First-principles data

| Formula | Symmetry | System | Theory | Remark | Result | lab value |
|---|---|---|---|---|---|---|
| monoclinic HfO2 | P21/c | -2.4% biaxial strain in the (001) plane | DFT (PBEsol) | - | average volume per atom 11 Å3/atom | unstrained HfO2 (P21/c): volume = 11.53 Å³/atom (diffraction) |
| layered LiNiO2 | R-3m | +3.6% biaxial strain in the (0001) plane | SevenNet-0 (machine-learned potential) | - | energy difference ΔE with respect to the unstrained lattice 16.30 meV/atom; average in-plane normal stress (+ tensile, − compressive) 8.278 GPa | - |
| Sr₃HfSnO₇ | I4mm | - | SevenNet-l3i5 (machine-learned potential) | - | ΔHf -2.8 eV per atom | - |
| BAs | P63/mmc | +4.5% uniaxial strain along [11-20], other dimensions held | rev-vdW-DF2 | - | softest optical mode frequency at q = 0 (negative if unstable) 29.97 cm^-1 | - |
| MgMnTe2 | P-4m2 | +1.2% uniaxial strain along [001] | r2SCANh | - | theoretical E_gap 3.4 eV | - |
| cubic CaCrO₃ | - | 2.5 GPa | SevenNet-l3i5 (machine-learned potential) | - | average volume per atom 11 Å3/atom | - |
| LiInO2 | I41/amd | -1.5% biaxial strain in the (001) plane | DFT (PBEsol) | - | mh* (harmonic average over directions) 0.921 mₑ; energy difference ΔE with respect to the unstrained lattice 3.607 meV/atom; average in-plane normal stress (+ tensile, − compressive) -3.470 GPa | - |
| Ca3LaTa3O12 | R3m | on the lattice of Sr3LaTa3O12 | DFT (PBEsol) | - | theoretical E_gap 3.1 eV | - |
| CdZnO₂ | P3m1 | - | DFT (PBE) | doubtful: the gap is so narrow that the bands may be crossed or inverted | theoretical E_gap 0.0 eV | - |
| Mn₃Pd₅Sn₂ | R3̄m | - | DFT (PBE) | - | largest on-site spin moment 4.020 Bohr magnetons | - |
| Cd₂SSe | P3m1 | - | r2SCAN+D4 | - | average volume per atom 27 Å3/atom | - |
| Cd₅PbS₅Se | P3m1 | 0.5 GPa | PBE+D3(BJ) | - | electron band mass 0.22 mₑ | - |
| Mn3SO6 | R3 | - | DFT (PBE) | - | largest on-site spin moment 4.463 Bohr magnetons | - |
| Ru₅Pt₃ | P6̄m2 | -2% (0001) biaxial strain | DFT (r2SCAN) | - | average volume per atom 14 Å3/atom | - |
| BaCuSnO₄ | I4mm | 10 GPa | DFT (PBEsol) | - | average volume per atom 13 Å3/atom | - |
| AlGaP₂ | P3m1 | +1% (0001) biaxial strain | PET-MAD-S 1.6 (machine-learned potential) | - | average volume per atom 21 Å3/atom | - |
| WPdSi | I4mm | cell parameters taken from WGeSi | revTPSS | - | average DOS within approximately ±0.2 eV of the Fermi level 0.872 states/eV per atom; Fermi-surface average of vF 4.169 10⁵ m/s | - |
| Pt2IrNiSi4 | Pm | - | AM05 | - | average DOS within approximately ±0.2 eV of the Fermi level 0.253 states/eV per atom | - |
| cubic BaTiO3 | Pm-3m | +1.6% biaxial strain in the (001) plane | rigid-ion Morse (force field) | - | average volume per atom 13 Å3/atom | unstrained BaTiO3 (Pm-3m): volume = 12.86 Å³/atom (diffraction) |
| GaAl₂BN₄ | I4̄ | - | PET-OMat-S (machine-learned potential) | - | average volume per atom 10 Å3/atom | - |
| 18R-zinc sulphide | - | - | DFT (PBE) | - | lattice constant a 3.849 Å; lattice parameter c 56.64 Å; ρ_calc 4.008 g/cm3; mean nearest-neighbour distance 2.357 Å; minimum Zn–neighbor distance d_min 2.357 Å | a = 3.82, c = 65.52 Å (21R, hexagonal axes); ZnS (phase not stated): density = 4.09 g/cm³ (298 K, CVD) |
| SrCaSn2O6 | P4/mmm | - | DFT (PBEsol) | - | average volume per atom 13 Å3/atom | - |
| CdSnO₂ | P2₁/m | - | DFT (LDA) | - | ΔHf -1.2 eV per atom | - |
| 4H-silicon carbide | - | +0.8% strain applied along the [11̄00] axis | MACE-MPA-0 (machine-learned potential) | - | average volume per atom 11 Å3/atom | unstrained SiC (R3m): volume = 10.33 Å³/atom (diffraction) |
| strontium aluminum niobate | P4/mmm | - | HSE03 | - | theoretical E_gap 1.5 eV | - |
| V4Ag5 | I4/mmm | - | DFT (PBE) | - | ΔHf 0.2 eV per atom | - |
| NiAl₄ | C2/m | 10 GPa | DFT (LDA) | - | average volume per atom 13 Å3/atom | - |
| Sr2RuNbO6 | I4/m | +1.6% biaxial strain in the (001) plane, other dimensions held | MACE-MPA-0 (machine-learned potential) | - | energy difference ΔE with respect to the unstrained lattice 6.712 meV/atom; average in-plane normal stress (+ tensile, − compressive) 4.926 GPa | - |
| strontium plumbate | Pm3̄m | cell parameters taken from SrTiO₃ | DFT (PBEsol) | - | theoretical min. direct gap 2.910 eV | unstrained SrPbO3 (Pnma): band gap = 1.76 eV (optical) |
| CoNi₂Si₆ | P3̄m1 | - | DFT (PBE) | - | lattice constant a 3.820 Å; lattice parameter c 9.333 Å; ρ_calc 4.854 g/cm3; mean nearest-neighbour distance 2.314 Å; minimum first-shell distance around Co 2.286 Å; distance from Co to its farthest first-shell neighbor 2.323 Å | - |
| Ti2Ta3Nb3C4 | P3m1 | -1% uniaxial strain along [0001] | DFT (r2SCAN) | - | ⟨ε⊥⟩ 0.178 % | - |
| SnSTe | P6₃mc | - | DFT (r2SCAN) | - | average DOS within approximately ±0.2 eV of the Fermi level 0.507 states/eV per atom | - |